formula; symmetry; functional; a-axis length [Å]; unit-cell parameter b [Å]; c [Å]; cell angle beta (conventional cell) [°]; measured
lanthanum chromate(V); P2_1/c; DFT (r2SCAN); 6.683; 7.223; 8.348; 125.2; b = 7.235 Å (powder, X-ray Rietveld refinement, on the paper's own axes)